Computed values

Se₅TaV (#25) was studied in DFT (PBE) (remark: doubtful: the gap is so narrow that the bands may be inverted), where its average electron effective mass equals 0.74 mₑ.
KBr (Pm-3m) was studied in DFT (PBEsol), where its average high-frequency dielectric constant equals 2.987, its polarization-averaged long-wavelength refractive index equals 1.728 and its birefringence Δn (ne − no) equals 0.000. In the lab, KBr (Fm-3m) shows an electronic permittivity of 2.3 (square of refractive index) and a refractive index of 1.56 (at 587.6 nm, 295 K).